lanthanum oxytelluride (space group No. 139), ε_biax = +3% in the (001) plane | PET-OMAD-S (machine-learned potential) | volume 22.2 Å³ per atom [expt.: unstrained La2O2Te (I4/mmm): volume 22.13 Å³/atom (diffraction)]
anti-CdCl2-type cesium oxide, under 1.5 GPa | PET-OMAD-S (machine-learned potential) | shear modulus (Hill average) 13.45 GPa | Young's modulus (Hill average) 32.43 GPa | elastic constant C11 32.23 GPa | elastic constant C12 8.62 GPa | elastic constant C13 10.76 GPa | elastic constant C33 42.42 GPa
BPSe4 (space group No. 82) | GGA-PBE | hole mass (harmonic mean over directions) 0.427 m_e
NaAs3 (space group No. 166) | PET-MAD-S 1.6 (machine-learned potential) (remark: without LO-TO splitting) | highest zone-center phonon frequency 368 cm⁻¹